Simulation summary

Crystal; Symmetry; System; Functional; Remark; Result; measured
VCoSi; P63mc, No. 186; -; vdW-DF-cx; -; mean density of states in a window of roughly ±0.2 eV centred on E_F 0.319 states/eV per atom; -
Mg2AgInS4; Cm, No. 8; -; PET-OMAD-S (machine-learned potential); -; compression modulus 54 GPa; -
ZnSnO3; Amm2; -; DFT (PBEsol); -; lowest optical phonon frequency at Γ (imaginary shown as negative) -29.14 cm-1; -
Sn2In2Te5; P-3m1; -; rVV10; -; cell volume per atom 33 Å^3/atom; -
Ti2RuSi2; Immm, No. 71; biaxially strained by +0.8% in the (001) plane; r2SCAN+SOC; -; "mean density of states in a window of roughly ±0.2 eV centred on E_F 0.645 states/eV per atom; E(ε) − E(0) 2.668 meV per atom; average in-plane stress (tensile positive) 3.568 GPa"; -
Ba3S2Se; P-3m1, No. 164; keeping the Pb3S2Se lattice; HISS+SOC; -; computed band-gap energy 2.5 eV; -
ordered CaCdSi0.5Ge0.5; Imma, No. 74; -; DFT-LDA; doubtful; mean density of states in a window of roughly ±0.4 eV centred on E_F 0.258 states/eV per atom; -
MgZnHgO3; P2/m, No. 10; [001] axis strained by +2%, remaining dimensions unchanged; r2SCAN meta-GGA; -; computed lowest direct bandgap 1.357 eV; -
Li2RbPSe3S; Cm; -; PET-OMat-S (machine-learned potential); -; cell volume per atom 26 Å^3/atom; -
LaAuZn; P-6m2, No. 187; -; HSE06 hybrid DFT; without LO-TO splitting; highest-frequency Γ mode without LO–TO splitting 159 cm-1; -
Sc4AuAg3; P4/mmm; -; r2SCAN meta-GGA; -; cell volume per atom 20 Å^3/atom; -
TiTe2; R-3m, No. 166; -; HSE06+D3(BJ); without LO-TO splitting; highest-frequency Γ mode without LO–TO splitting 304 cm-1; -
ordered Hg0.5Cd0.5C2N2S2; I-4, No. 82; -; DFT-LDA; -; cell volume per atom 18 Å^3/atom; -
CaCd2As2; P-3m1; -; r2SCAN meta-GGA; -; formation energy per atom -0.7 eV per atom; -
ordered Rb0.5K1.5TlI3; C2, No. 5; -; PET-MAD-S 1.6 (machine-learned potential); -; "G_VRH 6.14 GPa; VRH Young's modulus 15.80 GPa; largest normal-mode wavenumber at the simulation cell's Brillouin-zone center 117.4 cm-1; ΔH_mix relative to K2TlI3 (Immm) and Rb2TlI3 (Immm) 1.293 meV per atom; isotropic Poisson ratio (VRH) 0.288; longitudinal sound velocity v_l (polycrystalline) 2.214 km/s"; -
KAg2AsCl6; R-3, No. 148; -; r2SCAN meta-GGA; -; formation energy per atom -1.0 eV per atom; -
MgIrAgAl; F-43m; on the lattice of MgIrRhAl; rev-vdW-DF2; without LO-TO splitting; highest-frequency Γ mode without LO–TO splitting 353 cm-1; -
AgAlTe2; Pmn21, No. 31; biaxially strained by -1.6% in the (100) plane; PET-OMat-S (machine-learned potential); -; cell volume per atom 31 Å^3/atom; unstrained AgAlTe2 (I-42d): volume = 29.31 Å³/atom (diffraction)
wurtzite CdS; P63mc; +1% uniaxial strain along [11-20]; RS-DDH; -; computed band-gap energy 2.3 eV; unstrained CdS (P63mc): band gap = 2.42 eV (bulk)
rhombohedral perovskite KNbO3; -; -; r2SCAN meta-GGA; -; "unit cell dimension a 5.680 Å; lattice parameter c 6.985 Å; ρ_calc 4.595 g/cm³; ⟨d_NN⟩ 2.066 Å; smallest first-neighbour distance of niobium 1.892 Å; longest Nb bond length in the first coordination shell 2.143 Å"; KNbO3 (rhombic, Amm2): density = 4.64 g/cm³
WMn2Pt; P4/mmm, No. 123; -; DFT-LDA; -; formation energy per atom -0.1 eV per atom; -
B2PSb; R3m; +4.5% biaxial strain in the (0001) plane; PET-OMat-S (machine-learned potential); -; cell volume per atom 16 Å^3/atom; -
BaSr2O3; P-3m1, No. 164; -; HLE16; -; "direction-averaged optical dielectric constant 3.333; long-wavelength refractive index n_∞ averaged over polarisation directions 1.826; optical birefringence (extraordinary minus ordinary) 0.000"; -
Hf2Mo3Pt; R-3m, No. 166; keeping the Hf2Ta3Pt lattice; MS-B86bl; -; mean density of states in a window of roughly ±0.2 eV centred on E_F 1.050 states/eV per atom; -
TaNbMoNi; F-43m; on the lattice of TaNbMoRh; HSE06 hybrid DFT; -; computed band-gap energy 0.0 eV; -
SrHfO3; Imma, No. 74; -; evGW@r2SCAN; -; computed band-gap energy 6.6 eV; SrHfO3 (cubic perovskite, Pm-3m): band gap = 6.1 eV
SnPtS4; Imma, No. 74; -; r2SCAN meta-GGA; -; "lowest optical phonon frequency at Γ (imaginary shown as negative) 75.41 cm-1; κ_l,avg (300 K) 14.54 W/(m·K); κ_l,avg (300 K, no isotope scattering) 14.88 W/(m·K)"; -
V2Fe; P-3m1, No. 164; at 5 GPa; DFT-LDA; -; computed band-gap energy 0.0 eV; -
Y4Ti4Ga3Ge; I4mm; -; HSE06 hybrid DFT; -; computed band-gap energy 0.0 eV; -
ZnSiP2; Pna21; -; r2SCAN meta-GGA; -; cell volume per atom 19 Å^3/atom; -
Mn2PtGe; P4/mmm, No. 123; -1.2% uniaxial strain parallel to [100]; HSE12; without LO-TO splitting; highest-frequency Γ mode without LO–TO splitting 242 cm-1; -
ordered FeGa0.5Al0.5; I4/mmm, No. 139; -; DFT (PBEsol); -; "unit cell dimension a 4.028 Å; lattice parameter c 5.692 Å; ρ_calc 7.494 g/cm³; ⟨d_NN⟩ 2.466 Å; mean bond length at the Al site for 8-fold coordination 2.466 Å"; -